First-principles data

## indium arsenide in #194
r²SCAN results
volume: 23.3 A^3/atom
measured: InAs (F-43m): volume = 27.79 Å³/atom (diffraction)

## ordered Ga0.5In0.5As0.5Sb0.5 in #156
PET-MAD-S 1.6 (machine-learned potential) results
volume: 28.7 A^3/atom

## cadmium metaarsenate in #162
PBEsol results
volume: 11.4 A^3/atom
measured: volume = 10.91 Å³/atom (293 K, diffraction)

## 10H-zinc sulphide in #186
PBEsol results
volume: 19.2 A^3/atom
measured: volume = 19.76 Å³/atom (10-layer polytype, diffraction)

## SnGeSiO6 in #3
MACE-MPA-0 (machine-learned potential) results
volume: 17.6 A^3/atom

## Mo4Cr4CN7 in #156
PET-MAD-S 1.6 (machine-learned potential) results
volume: 9.1 A^3/atom

## Ag3Cu4Al5 in #35
PET-OMat-S (machine-learned potential) results
volume: 15.5 A^3/atom

## pentatungsten trisilicide in #140, under uniaxial strain of -1% in the [001] direction
LDA results
volume: 13.9 A^3/atom

## CoCuAl in #74
PBEsol results
volume: 12.2 A^3/atom

## calcium monosilicide in #216
MACE-MPA-0 (machine-learned potential) results
volume: 45.1 A^3/atom
measured: CaSi (Cmcm): volume = 24.22 Å³/atom (diffraction)

## Ti2NbVN4 in #160
PBEsol results
volume: 9.4 A^3/atom

## Zr3Sn in #225
PBEsol results
volume: 21.4 A^3/atom
measured: Zr3Sn (Pm-3n): volume = 22.31 Å³/atom (diffraction)

## YAlO3 in R32, +2% biaxial strain in the (0001) plane
PBEsol results
volume: 11.5 A^3/atom
measured: unstrained YAlO3 (P63/mmc): volume = 12.34 Å³/atom (diffraction)

## In3AlN4 in P3m1
SCAN results
volume: 14.2 A^3/atom

## Cd5HgSe6 in #8
SevenNet-l3i5+D3(BJ) (machine-learned potential) results
volume: 28.9 A^3/atom

## rock-salt CsBr in Fm-3m
PBE+D4 results
volume: 48.6 A^3/atom

## anatase-type SnO2 in I41/amd
SevenNet-0 (machine-learned potential) results
volume: 14.2 A^3/atom
measured: SnO2 (P42/mnm): volume = 11.92 Å³/atom (diffraction)

## Cd3InAlO6 in R3m, at 10 GPa
PBEsol results
volume: 13.1 A^3/atom

## Ag2CuIn in P3m1
r²SCAN results
volume: 17.8 A^3/atom

## double perovskite Ba2ScNbO6
PBE results
volume: 14.3 A^3/atom

## CuPt-ordered InGaAs2 in R3m
PET-MAD-S 1.6 (machine-learned potential) results
volume: 25.7 A^3/atom

## ordered Na0.5Li0.5ScS2 in #123
AM05 results
volume: 17.9 A^3/atom

## Rb5KCo2O5 in #8
PBE+U results
volume: 23.1 A^3/atom

## wurtzite BAs in P63mc
MS2 results
volume: 13.6 A^3/atom
measured: BAs (F-43m): volume = 13.63 Å³/atom (diffraction)

## orthorhombic perovskite magnesium titanate in #62
SevenNet-0 (machine-learned potential) results
volume: 10.1 A^3/atom
measured: MgTiO3 (R-3): volume = 10.25 Å³/atom (diffraction)

## Pb3Se2Te in #71, under uniaxial strain of -1.6% in the [010] direction
PBE results
volume: 31.4 A^3/atom

## copper aluminum ditelluride in #156, under an applied pressure of 6 GPa
LDA+U results
volume: 24.7 A^3/atom

## W5Mo2 in #69, (001) biaxial strain, ε = -1.5%
PET-OMat-S (machine-learned potential) results
volume: 15.8 A^3/atom

## rock-salt cadmium sulphide in #225
PBE+D3(BJ) results
volume: 19.8 A^3/atom
measured: CdS (F-43m): volume = 24.81 Å³/atom (diffraction)

## AuCdGe8 in #65
PET-OMat-S (machine-learned potential) results
volume: 21.7 A^3/atom

## A-type Y2O3 in P-3m1, +1% biaxial strain in the (11-20) plane
MS2 results
volume: 13.6 A^3/atom
measured: unstrained Y2O3 (Ia-3): volume = 14.90 Å³/atom (295 K, diffraction)

## Ba2SeS in P4/mmm, +3.6% biaxial strain in the (001) plane
rev-vdW-DF2 results
volume: 36.6 A^3/atom